Within PET-OMat-S (machine-learned potential), PbHgSeTe (space group R3m) is found to have a volume of 39.3 Å³ per atom. Within LDA, rhombohedral CoIr (space group R-3m) (ε_[11-20] = -0.8%, uniaxial) (remark: not the ground state) is found to have a volume of 12.0 Å³ per atom. bcc niobium was studied in GGA-PBE, where its volume equals 18.1 Å³ per atom. In experiments on it, the volume is 18.56 Å³/atom (diffraction). cubic BaZrO3 (space group Pm-3m) (+0.8% biaxial strain in the (110) plane) was studied in rigid-ion Morse (force field), where its volume equals 14.9 Å³ per atom. Experiment gives unstrained BaZrO3 (Pm-3m) a volume of 14.73 Å³/atom (diffraction). ZrPtS4 (space group P2/m) (-3% uniaxial strain along [010]) was studied in PBE+D3(BJ), where its volume equals 19.4 Å³ per atom. monoclinic MoVTaO8 (space group Cm) (biaxially strained by -4.5% in the (100) plane) was studied in GGA-PBEsol, where its volume equals 12.5 Å³ per atom. Within GGA-PBEsol, Hg3BN3 (space group P4/mmm) is found to have a volume of 14.1 Å³ per atom. monoclinic Si3Ge3N8 (space group Pm) (biaxially strained by -2.25% in the (001) plane) was studied in GGA-PBEsol, where its volume equals 11.1 Å³ per atom.